the RPA on the volume (on r2SCAN's orbitals) run on AlPO₄ (P-4n2) finished: volume by the RPA = 16.37 Å³ per atom; vs expt.: AlPO4 (P3221): volume = 12.88 Å³/atom (298 K, diffraction)
r2SCAN+rVV10 run on CuAgSrSiSe₄ (I-4), (001) surface (remark: may be polar) finished: surface energy = 0.69 J/m²
DFT (r2SCAN) run on Co₂Fe₄Li₅As₆ (Cmm2) finished: density = 5.14 g/cm³, energy above competing phases = 55 meV/atom, cohesive energy = 3.55 eV/atom, states at Fermi level = 0.28 per eV per atom
r2SCAN+rVV10 run on Ni₃Nb₂P₄ (R-3m) finished: density = 6.29 g/cm³, cohesive energy = 5.45 eV/atom, states at Fermi level = 0.509 per eV per atom